Simulation summary

r2SCAN run on CuInSTe in R3m, Cd substituting for Cu, 1 in 7 finished: density of states within about 0.4 eV of the Fermi level = 0.256 states/eV per atom
r2SCAN run on boron nitride in P-6m2, two-dimensional structure, 2 monolayers finished: hole mass (harmonic mean over directions) = 1.434 m_e
PBE+D3(BJ) run on 2H-MoS2 in P63/mmc, In substituting for Mo, 1 in 8 finished: substitution energy = 5.58 eV
PBEsol run on CoFe in Pm-3m, (110) surface, 6.0 Å film finished: surface energy = 2.64 J/m²
r2SCAN run on TaNb2C3 in Immm, Pb substituting for Ta, under +2% of biaxial strain in the (001) plane ({110} on the underlying cubic axes), 1 in 5 finished: substitution energy = 7.58 eV
r²SCAN+D3(BJ)-ATM run on Cd₃Hg₂S₃Se₂ in R3m finished: computed widest gap near the Fermi level = 0.215 eV, computed gap between filled and empty levels = 0.215 eV
r2SCAN run on GaAl₄As₃Sb₂ in R3m finished: formation energy = -0.40 eV per atom
LDA run on In₂Al₂PAs₃(010) slab in Cm, 10.2 Å thick film finished: mean distance to the nearest neighbour = 2.435 Å, distance between the film's outermost nuclei = 8.970 Å, shortest distance between two atoms = 2.324 Å
LDA run on layered LiMoO2 in R-3m, (11-20) surface, 8.3 Å film (remark: doubtful: it includes the strain energy of another functional's geometry) finished: surface energy = 2.09 J/m²
r2SCAN run on CuInW₂O₈ in C2/c finished: computed band gap = 0.79 eV
PET-MAD-S 1.6 (machine-learned potential) run on Mg₄GaBi in R-3m finished: shear modulus (Hill average) = 26.69 GPa, Young's modulus (Hill average) = 66.32 GPa, elastic constant C11 = 80.91 GPa, elastic constant C12 = 22.88 GPa, elastic constant C13 = 25.23 GPa, elastic constant C33 = 77.78 GPa
HSE06@PBE run on zinc-blende gallium(III) phosphide(110) slab in F-43m, 9.6 Å thick film finished: ionization potential = 5.76 eV [experiment: ionisation energy = 6.01 eV ((110) face)]